According to r2SCAN meta-GGA, tetragonal Tl2ZnSnTe4 in I-42m, no. 121 has a bulk modulus of 24 GPa.
According to r²SCAN+rVV10, the (310) Ca$_3$LiTe$_4$ surface in Pm$\bar{3}$m has a surface energy of 0.54 J/m2.
According to Boltzmann equation in r²SCAN+rVV10, CdMg$_2$TeS$_2$ in Cmc2$_1$ has a share of the lattice thermal conductivity that is tunnelling between modes at 300 K by the Boltzmann equation in r2SCAN of 2.15 %, a ratio of the best direction's lattice thermal conductivity to the worst's at 300 K by the Boltzmann equation in r2SCAN of 1.28, a lattice thermal conductivity in its worst direction at 300 K by the Boltzmann equation in r2SCAN of 5.18 W/(m K), a mean width of the phonons, as a share of their frequency, at 300 K by the Boltzmann equation in r2SCAN of 1.34 % and a mean lattice thermal conductivity in r2SCAN with dispersion forces at 300 K of 5.71 W/(m K).
According to r2SCAN meta-GGA, the (332) surface of Hf4NiAs in I422 (no spin) has a work function of 3.99 eV.
According to r²SCAN+U, MnWO4 in P2/c (remark: without scattering by spins) has a lattice thermal conductivity along a at 300 K by the Boltzmann equation in r2SCAN+U of 5.05 W/(m K), a lattice thermal conductivity along b at 300 K by the Boltzmann equation in r2SCAN+U of 3.60 W/(m K), a lattice thermal conductivity along c at 300 K by the Boltzmann equation in r2SCAN+U of 7.65 W/(m K), a lattice thermal conductivity in its best direction at 300 K by the Boltzmann equation in r2SCAN+U of 7.68 W/(m K) and a mean lattice thermal conductivity with one isotope of each element at 300 K by the Boltzmann equation in r2SCAN+U of 5.45 W/(m K).
At the r²SCAN+U level, ULi$_4$O$_5$ in I4/m shows a density of 5.78 g/cm³ and an energy above competing phases of -21 meV/atom.
According to HSE06 hybrid DFT, matlockite-type BaIF in P4/nmm has a volume of 29.7 Å³/atom. Experiment gives BaIF (P4/nmm) a volume of 28.74 Å³/atom (diffraction).
According to r²SCAN+U, LiFeMoO4Cl in P21/m has a density of 3.47 g/cm³ and an energy above competing phases of 0 meV/atom.
According to r²SCAN+rVV10, K2Th2S5 in Cmce has a density of 4.97 g/cm³, an energy above competing phases of 22 meV/atom and a cohesive energy of 5.40 eV/atom.
At the r2SCAN meta-GGA level, La$_5$AsS$_4$ in I4/mmm shows an energy of formation of -2.32 eV/atom.
According to r²SCAN+U, orthorhombic UMoO5 in Pcca, no. 54 has a density of 7.04 g/cm³ and an energy above competing phases of -16 meV/atom.
According to GGA-PBEsol, CrHfB$_4$ in Cmmm has a largest atomic moment of 0.59 μB, a magnetisation of 0.00 T, a size of the spin polarisation at Fermi level of 0.00 % and a lead of parallel spins over the best other order of -21 meV per magnetic atom.
According to HSE06 hybrid DFT, SnCu$_2$Rb$_2$Te$_4$ in C2/c has a calculated least direct gap of 1.28 eV.
At the r²SCAN's bands fitted to HSE06's (with spin-orbit coupling) level, ScCuSrTe$_3$ in Cmcm shows a band gap of the bands used, in HSE06 with spin-orbit coupling of 0.65 eV.
According to r2SCAN meta-GGA, the (114) Al$_2$Cu$_3$Pd$_4$ surface in I4/mmm has a surface energy of 1.69 J/m2.
According to r²SCAN+U, CrTiO$_4$H in Pmc2$_1$ (remark: without LO-TO splitting) has a top optical phonon of 3658 cm-1.